Compound  Space group  Functional  Result  experiment
LaRuC2  Amm2, no. 38  r²SCAN+rVV10  N(E) within ~0.2 eV of EF 0.391 states/eV per atom; mean carrier speed at the Fermi energy 3.941 10⁵ m/s  -
Na2SnCl4I2  I4/mmm, no. 139  MACE-MPA-0 (machine-learned potential)  V/N 32 Å³/atom  -
ZrPdSi3  P2/m, no. 10  GGA-PBEsol  lowest Γ-point phonon frequency excluding acoustic modes (imaginary reported as negative) 83.79 cm⁻¹  -
InAs  P63/mmc  HSE06  V/N 23 Å³/atom  InAs (F-43m): volume 27.79 Å³/atom (diffraction)